DFT results

When Ba2SrTi3O9 (space group Cmmm) ((001) plane strained biaxially by -1.5%) is calculated with SevenNet-l3i5 (machine-learned potential), the mean atomic volume is 13 Å^3/atom.

When CaF2-type nickel disilicide (-1.5% strain applied along the [001] axis) is calculated with GFN1-xTB (tight binding), the mean atomic volume is 15 Å^3/atom. As measured, unstrained NiSi2 (Fm-3m) has a volume of 13.17 Å³/atom (diffraction).

We ran PET-MAD-S 1.6 (machine-learned potential) on Hf2Ni2Al (space group P4/mbm) and found that its mean atomic volume is 16 Å^3/atom.

When hcp elemental magnesium (space group P6_3/mmc) (at 2 GPa) is calculated with PBE, the mean atomic volume is 22 Å^3/atom. Experimentally, Mg (P63/mmc) at ambient pressure has a volume of 23.24 Å³/atom (diffraction).

When GeSiO4 (space group C222_1) is calculated with PET-OMat-S (machine-learned potential), the mean atomic volume is 15 Å^3/atom.

When Zr2Mo3C3Sn2 (space group P3m1) is calculated with vdW-DF-cx, the mean atomic volume is 18 Å^3/atom.

When HFeO2 (space group Pmn2_1) is calculated with LDA, the mean atomic volume is 7 Å^3/atom. In experiments on HFeO2 (Cmc21), the volume is 9.32 Å³/atom (diffraction).

When rock-salt LaAs (space group Fm-3m) is calculated with revPBE+D3(BJ), the mean atomic volume is 28 Å^3/atom. In experiments on it, the volume is 28.72 Å³/atom (diffraction).

We ran RPBE on Pb2BiNbO6 (space group Amm2) ((010) plane strained biaxially by -3%) (remark: doubtful: it relaxed to a cell whose proportions differ from the given one's by over 8%) and found that its mean atomic volume is 19 Å^3/atom.

When 2H-SiGe is calculated with PBE+SOC, the mean atomic volume is 22 Å^3/atom.

We ran PET-MAD-S 1.6 (machine-learned potential) on Cs2CdPbBr6 (space group Fm-3m) and found that its mean atomic volume is 38 Å^3/atom.

When AuGaTe2 (space group P3m1) (+2% biaxial strain in the (0001) plane) is calculated with optB88-vdW, the mean atomic volume is 34 Å^3/atom.

We ran PET-OMat-S (machine-learned potential) on Li3Si (space group Pm-3m) and found that its mean atomic volume is 15 Å^3/atom.

When CsRbLi4Cl6 (space group C2/m) is calculated with PET-OMAD-S (machine-learned potential), the mean atomic volume is 23 Å^3/atom.

We ran PBE on Ba3SrMn4O12 (space group P-3m1) (remark: not the ground state) and found that its mean atomic volume is 13 Å^3/atom.

When HfWO5 (space group I4mm) (at 3 GPa) is calculated with PET-MAD-S 1.6 (machine-learned potential), the mean atomic volume is 19 Å^3/atom.